formula, space group, system, method, result, measured
SnSi5C4Ge2, P3m1, -, r²SCAN, DOS near EF (about ±0.4 eV) 0.160 states/eV per atom, -
TiAu, Pmma, at 9 gigapascals, DFT-LDA, DOS near EF (about ±0.4 eV) 1.081 states/eV per atom; spin polarization near the Fermi level 2.53 %; maximum local spin moment 0.226 μB, "TiAu (Pmma): ordered moment = 0.15 μB (for Ti, at 2 K, by neutron diffraction, on a polycrystal)"